DFT results

[EAM (force field)] TaMoNiAl9 in R3, at 10 GPa: average volume per atom = 14.9 A^3/atom
[PET-MAD-S 1.6 (machine-learned potential)] wurtzite ZnSe: average volume per atom = 22.8 A^3/atom; vs expt.: volume = 22.39 Å³/atom (diffraction)
[DFT (LDA)] Sc2CI2 in P-3m1, -1.5% biaxial strain in the (0001) plane, other dimensions held: calculated electronic band gap = 0.00 eV
[rev-vdW-DF2] PtTa2S4Se2 in C2/m, at 6 GPa: average volume per atom = 18.2 A^3/atom